First-principles data

[r2SCAN] Ag₂Li₂SiSe₄ [Ccce]: volume = 26.4 Å³ per atom
[r2SCAN+U] Fe₅F₁₄ [C2]: volume = 14.5 Å³ per atom
[r2SCAN+U] Mo₂NaF₇ [Fm3̄m]: volume = 13.8 Å³ per atom
[r2SCAN] CaLi₃SiN₃ [C2/m]: volume = 10.2 Å³ per atom
[PBE] RbAsO2 [Pbcm]: volume = 21.7 Å³ per atom; vs measured: volume 19.13 Å³/atom (diffraction)
[r2SCAN+rVV10] CaBiOCl3 [Cmmm]: volume = 23.6 Å³ per atom
[r2SCAN] PtNbSi [Pnma]: volume = 15.2 Å³ per atom; vs measured: volume 15.00 Å³/atom (diffraction)
[r2SCAN] Au₄MnCs [P6̄m2]: volume = 24.2 Å³ per atom
[r2SCAN] Nb₄ThC₄ [I4/m]: volume = 14.0 Å³ per atom
[r2SCAN+U] LiFeO(AsO4) [P-1]: volume = 10.6 Å³ per atom
[HSEsol] AlInP₂ [Cm]: volume = 22.4 Å³ per atom
[r2SCAN] TiAlKO₄ [P3̄]: volume = 15.4 Å³ per atom
[r2SCAN] Cu₄La₃BaO₁₂ [Im3̄]: volume = 11.6 Å³ per atom
[r2SCAN] SrGe(BO3)2 [P21/c]: volume = 10.8 Å³ per atom
[r2SCAN] CuLi₂O₃ [P3₁12]: volume = 8.1 Å³ per atom
[r2SCAN+D4] (P3N3Br2Cl4)(Br2) [Cm]: volume = 26.1 Å³ per atom
[r2SCAN+rVV10] cesium zirconate [Cmcm]: volume = 21.3 Å³ per atom
[r2SCAN] TiMn₂O₆ [P4₂/mnm]: volume = 9.6 Å³ per atom
[r2SCAN] MgLaAs₂ [P4/nmm], no spin: volume = 24.0 Å³ per atom
[r2SCAN] Ni₅Lu₁₃ [Immm]: volume = 23.1 Å³ per atom
[r2SCAN] Pd₄Cu₂LaO₈ [I4/mmm]: volume = 14.7 Å³ per atom
[r2SCAN] Ga₅HgY₃ [P6̄2m], no spin: volume = 21.5 Å³ per atom
[r2SCAN+rVV10] Zr₃CuS₆ [P3̄1m], no spin: volume = 19.9 Å³ per atom
[HSE06] alpha-gallium arsenate: volume = 14.3 Å³ per atom; vs measured: volume 13.63 Å³/atom (293 K, diffraction)
[r2SCAN+U] Hf₂CeO₆ [I4/mmm]: volume = 11.6 Å³ per atom
[r2SCAN] Fe2OCl4 [P-1]: volume = 25.9 Å³ per atom
[r2SCAN+rVV10] ReTe₂Cl₁₂ [P1̄]: volume = 26.9 Å³ per atom; vs measured: ReTe2Cl12 (R-3): volume 28.20 Å³/atom (diffraction)
[r2SCAN+rVV10] BaB₂Se₄ [Cccm]: volume = 24.3 Å³ per atom
[r2SCAN] SiCO₄ [I4̄]: volume = 10.4 Å³ per atom
[PBE] MgZnO2 [Pna21]: volume = 12.2 Å³ per atom
[PBE] SnNaAs [P6₃mc]: volume = 29.0 Å³ per atom
[r2SCAN] Ga₈IrSc₂ [P4/mmm], no spin: volume = 17.0 Å³ per atom